First-principles data

The (10-10) facet of fully lithiated graphite (LiC6) (film 11.2 angstroms in thickness) was studied in PBE+D3 (remark: doubtful: it includes the strain energy of another functional's geometry), where its surface energy equals 4.1 J/m2.
Hg2ZnS2Se (11-20) (P3m1, No. 156) (film 8.3 angstroms in thickness) was studied in PBE, where its calculated band gap equals 1.0 eV.
In the lab, Sr2NiWO6 (I4/m) shows an ordered moment of 1.9 μB (for Ni, give or take 0.2, at 1.5 K, by neutron diffraction, on a powder). Sr2NiWO6 (I4/m) was studied in PBEsol (remark: doubtful), where its largest spin moment on one atom equals 1.565 μB.
TiNiSi2 (Pmn21, No. 31) was studied in SevenNet-l3i5 (machine-learned potential), where its volume equals 13 Å³/atom.